Calculated properties

formula  space group  experiment  method  volume [Å³ per atom]
orthorhombic WTaSi  Pnma  -  PBE  15.6
tetragonal SnPd4Mn3  I4/mmm  -  r²SCAN  15.7
cubic CuRhZr2  Fm-3m  -  r²SCAN  17.5
hexagonal RuScGe  P-62m  -  r²SCAN  16.1
monoclinic PaRa2TlO6  C2/m  -  r²SCAN  17.2
monoclinic NiP2  C2/c  volume = 14.50 Å³/atom (diffraction)  r2SCANh  14.6
tetragonal Ta4MgC5  I4/mmm  -  r²SCAN  11.1
cubic TlCsF3  Fm-3m  -  r²SCAN  22.0
orthorhombic AlMnSi  F222  -  PBE  12.2
NiF3  C2/c  -  r2SCAN+U  10.7
monoclinic Pb3IF5  Cm  -  PBE  22.3
tetragonal LiBO2  P-4m2  LiBO2 (P21/c): volume = 9.26 Å³/atom (diffraction)  r²SCAN  7.0
monoclinic Ge2RuI6  C2/m  -  r2SCAN+rVV10  33.5
triclinic Zn4PdSr5  P-1  -  r²SCAN  30.5
orthorhombic CuPtPd2  Cmmm  -  PBEsol  14.0
tetragonal Rh2NpSb2  I4/mmm  -  PBE  21.3
cubic Ga2Ni  Fm-3m  -  r²SCAN  14.8
orthorhombic ReFeO4  Immm  -  r²SCAN  10.7
orthorhombic Pb3Ni3LuGd2  Amm2  -  r²SCAN  20.7
orthorhombic MnCoN2  Pna2_1  -  r²SCAN  10.4
triclinic CrSrO3  P1  -  r2SCAN+U  11.8
tetragonal Pb2CdGd2  P4/mbm  -  r²SCAN  28.2
tetragonal HgTa7S2  P4/mmm  -  r2SCAN+rVV10  18.6
monoclinic CrNaBr3  C2/c  -  r2SCAN+rVV10  24.9